First-principles data

| formula | symmetry | case | method | remark | result | measured |
|---|---|---|---|---|---|---|
| hcp Ag | P63/mmc | - | PBEsol | doubtful | density of states N(E) averaged over approximately EF ± 0.4 eV 0.283 states/eV per atom | - |
| HfGe | P-3m1 | As substituting for Ge, 25% As | PBEsol | - | density of states N(E) averaged over approximately EF ± 0.4 eV 0.691 states/eV per atom | - |
| ZrTaCN | R3m | Nb substituting for Ta, under +4.5% of biaxial strain in the (0001) plane, 25% Nb | PBE | - | density of states N(E) averaged over approximately EF ± 0.4 eV 0.346 states/eV per atom | - |
| RuRh | P4/mmm | - | r2SCAN | - | density of states N(E) averaged over approximately EF ± 0.4 eV 1.060 states/eV per atom; G_Hill 194.9 GPa; Hill Young's modulus EH 483.6 GPa; polycrystalline Poisson's ratio ν (Hill average) 0.241; longitudinal wave speed cL in a polycrystal 6.771 km/s; polycrystalline transverse sound velocity 3.956 km/s | - |
| GaAlNP | Pmm2 | - | PBE | doubtful | density of states N(E) averaged over approximately EF ± 0.4 eV 0.051 states/eV per atom | - |
| Co3NiSi8 | Cmmm | neutral Co vacancy (site 1 of 2), 24-atom cell | PBEsol | - | density of states N(E) averaged over approximately EF ± 0.4 eV 0.264 states/eV per atom | - |
| TaWS3Se | P3m1 | P on the S site (site 1 of 3), with 16.7% phosphorus | LDA | - | density of states N(E) averaged over approximately EF ± 0.4 eV 0.380 states/eV per atom | - |
| GeFe2O4 | Fd-3m | neutral Ge vacancy, 28-atom supercell | PBEsol | doubtful | density of states N(E) averaged over approximately EF ± 0.4 eV 0.658 states/eV per atom; total magnetic moment per cell 32.78 Bohr magnetons | - |
| RuCuAl4 | P4/mmm | - | LDA | - | density of states N(E) averaged over approximately EF ± 0.4 eV 0.364 states/eV per atom | - |
| Ti5Al2C3 | R-3m | - | PBE | - | density of states N(E) averaged over approximately EF ± 0.4 eV 0.365 states/eV per atom | - |
| CaLaSn | P63/mmc | - | PBEsol | - | density of states N(E) averaged over approximately EF ± 0.4 eV 0.748 states/eV per atom | - |
| ordered NiGa0.25Al0.75 | P4/mmm | In on the Al site (site 1 of 2), with 16.7% indium | PBE | - | density of states N(E) averaged over approximately EF ± 0.4 eV 0.442 states/eV per atom | - |
| TiOsP | P31m | neutral Ti vacancy, 27-atom supercell | SCAN | - | density of states N(E) averaged over approximately EF ± 0.4 eV 0.384 states/eV per atom | - |
| HfZr2Ti3N6 | P1 | neutral N vacancy (next to 1 Hf, 3 Ti and 2 Zr), 36-atom supercell | optB88-vdW | - | density of states N(E) averaged over approximately EF ± 0.4 eV 0.405 states/eV per atom | - |
| CuAl2-type Zr2Ni | - | neutral Ni vacancy, 24-atom supercell | r2SCAN | - | density of states N(E) averaged over approximately EF ± 0.4 eV 1.100 states/eV per atom | - |
| ordered PtS0.75Se0.75Te0.5 | Pm | neutral Se vacancy (site 3 of 3), 24-atom supercell | r2SCAN+rVV10 | - | density of states N(E) averaged over approximately EF ± 0.4 eV 0.255 states/eV per atom | - |
| Pt2Mo-type VNi2 | - | biaxially strained by -0.5% in the (100) plane | r2SCAN | - | density of states N(E) averaged over approximately EF ± 0.4 eV 0.821 states/eV per atom | - |
| PbSn | F-43m | - | PBE | - | density of states N(E) averaged over approximately EF ± 0.4 eV 0.213 states/eV per atom | - |
| NbW2MoS8 | Pmm2 | neutral O interstitial, 24-atom supercell | PBE | doubtful | density of states N(E) averaged over approximately EF ± 0.4 eV 0.263 states/eV per atom | - |
| YCo4Si | P-6m2 | - | PBEsol | - | density of states N(E) averaged over approximately EF ± 0.4 eV 1.152 states/eV per atom; spin polarisation of the electronic states near the Fermi level -54.09 %; maximum local spin moment 1.472 Bohr magnetons | YCo4Si (hexagonal CaCu5-type, P6/mmm): ordered moment = 0.56 μB (for Co, 5 K, powder neutron diffraction) |
| ordered Hf0.5Zr0.5GeS | P4mm | neutral S-on-Ge antisite defect, 24-atom supercell | PBE | - | density of states N(E) averaged over approximately EF ± 0.4 eV 0.272 states/eV per atom | - |
| TaMoN | P4/nmm | O on the N site, 1 out of 8 | LAK | - | density of states N(E) averaged over approximately EF ± 0.4 eV 0.254 states/eV per atom | - |
| rhombohedral Sb | R-3m | - | PBE | doubtful | density of states N(E) averaged over approximately EF ± 0.4 eV 0.201 states/eV per atom | - |
| ordered TiTa0.5Nb0.5Ru2 | R-3m | neutral Ti-on-Nb antisite defect, 32-atom supercell | r2SCAN | - | density of states N(E) averaged over approximately EF ± 0.4 eV 0.967 states/eV per atom | - |